DFT-PBEsol gives L12 Pt3In [Pm-3m] (+1.2% uniaxial strain along [001]) a density of states within about 0.2 eV of the Fermi level of 0.757 states/eV per atom, a mean Fermi velocity of 3.916 10⁵ m/s, an energy relative to the unstrained cell of 1.270 meV/atom and a uniaxial stress, positive in tension of 2.059 GPa.

DFT (LDA) predicts that ZrW2SSe5 [P3m1] has a density of states within about 0.2 eV of the Fermi level of 0.349 states/eV per atom.

DFT-r2SCAN predicts that Al4ZnGa [P4/mmm] (remark: doubtful) has a density of states within about 0.2 eV of the Fermi level of 0.346 states/eV per atom.

DFT-PBEsol gives BaCuIn3 [I-4m2] a density of states within about 0.2 eV of the Fermi level of 0.426 states/eV per atom.

DFT-r2SCAN predicts that SrCuRuGe2 [I-4m2] has a density of states within about 0.2 eV of the Fermi level of 0.590 states/eV per atom, a Drude plasma energy (mean over directions) of 4.015 eV, a Drude plasma energy (in the basal plane) of 4.385 eV, a Drude plasma energy (along c) of 3.146 eV, a resistivity times mean free path, ρλ (mean over directions) of 14.07 10⁻¹⁶ Ω m² and a resistivity times mean free path, ρλ (in the basal plane) of 11.43 10⁻¹⁶ Ω m².

DFT-PBEsol gives MgTi2Sn [P4/mmm] a density of states within about 0.2 eV of the Fermi level of 1.011 states/eV per atom, a mean Fermi velocity of 3.061 10⁵ m/s, a shear modulus (Hill average) of 58.44 GPa, a Young's modulus (Hill average) of 146.2 GPa, an elastic constant C11 of 143.7 GPa and an elastic constant C12 of 74.27 GPa.

DFT-PBEsol predicts that B1 HfN has a density of states within about 0.2 eV of the Fermi level of 0.299 states/eV per atom, a mean Fermi velocity of 11.05 10⁵ m/s, a Drude plasma energy (mean over directions) of 9.345 eV and a resistivity times mean free path, ρλ (mean over directions) of 6.425 10⁻¹⁶ Ω m². When HfN (Fm-3m) is measured, the plasma energy is 8.01 eV (film, 295 K, Drude-Lorentz fit to published optical spectra).

AM05 gives ScAgCuIn [F-43m] (+2% biaxial strain in the (001) plane) a density of states within about 0.2 eV of the Fermi level of 0.378 states/eV per atom, a mean Fermi velocity of 5.858 10⁵ m/s, an energy relative to the unstrained cell of 4.098 meV/atom and a mean in-plane stress, positive in tension of 1.754 GPa.